Computed values

formula, space group, system, functional, remark, result, measured
MgIn2Se2S2, P1, -, HSE06 hybrid DFT, -, calculated E_gap 2.52 eV, -
ordered In0.25Ga0.5Al0.25Sb, P-42m, -, PET-MAD-S 1.6 (machine-learned potential), -, lowest optical phonon frequency at Γ (imaginary shown as negative) 45.91 cm-1; directionally averaged lattice thermal conductivity κL at 300 K 17.51 W/m·K; 300 K lattice thermal conductivity (LTC) transverse to the c axis 17.57 W/m·K; lattice thermal conductivity κL along c at 300 K 17.38 W/m·K; average lattice thermal conductivity of the isotopically pure crystal at 300 K 17.68 W/m·K, -
Rb4AgH5, R-3m, -, GGA-PBEsol, -, calculated E_gap 0.71 eV, -
NaLi2SbBr6, R-3, -, GGA-PBEsol, -, lowest optical phonon frequency at Γ (imaginary shown as negative) 54.32 cm-1; one-third of the trace of the high-frequency dielectric tensor 3.947; directionally averaged long-wavelength refractive index 1.987; Δn (ne − no) -0.242, -
Y2In2SeS5, Cm, -, DFT-LDA, doubtful: it includes the strain energy of another functional's geometry, ΔE_mix vs. P3m1 YInSe3 and P3m1 YInS3 16.23 meV/atom, -
In2GaAlSe4, C2, +3% biaxial strain in the (001) plane, PET-MAD-S 1.6 (machine-learned potential), doubtful: it relaxed to a cell whose proportions differ from the given one's by over 8%, average volume per atom 29.4 Å³ per atom, -
KNa2P, Pmmn, -, r2SCAN meta-GGA, doubtful, orientationally averaged effective hole mass (harmonic average) 0.471 m_0, -
Zr2TiTe6, C2/m, -, DFT-LDA, doubtful: it includes the strain energy of another functional's geometry, E_form -0.80 eV/atom, -
AgGa2Ge, P4/mmm, -, r2SCAN meta-GGA, doubtful: it relaxed to a cell whose proportions differ from the given one's by over 8%, E_form 0.24 eV/atom, -
Pb5S3Se2, R-3m, -1.5% uniaxial strain along [0001], BEEF-vdW, -, calculated E_gap 0.54 eV, -
Mo3AsP2, P-6m2, -, HSE06 hybrid DFT, -, lowest optical phonon frequency at Γ (imaginary shown as negative) 148.4 cm-1, -
Cd2HgSe3, Cc, "(001) in-plane biaxial strain of +1.5%, no out-of-plane cell relaxation", HSE06 hybrid DFT, -, "calculated direct gap Eg,dir 0.832 eV; elastic strain energy 4.173 meV/atom; average in-plane stress (tensile positive) 1.620 GPa", -
Ca2MgAl2Se6, P1, -, GGA-PBEsol, -, B0 26 GPa, -
cubic perovskite BaZrO3, -, -, optPBE-vdW, -, calculated E_gap 3.23 eV, band gap = 5.3 eV (cubic perovskite)
1T-HfSe2, -, +1.6% strain applied along the [1-100] axis, HSE06+D3, -, "calculated direct gap Eg,dir 2.120 eV; elastic strain energy 2.617 meV/atom; uniaxial stress σ (positive in tension) 1.817 GPa", "unstrained HfSe2 (1T, P-3m1): smallest direct gap = 2.02 eV (reflectivity)"
Sr4BaTe5, I4/mmm, -, MACE-MPA-0 (machine-learned potential), -, lowest optical phonon frequency at Γ (imaginary shown as negative) 30.17 cm-1, -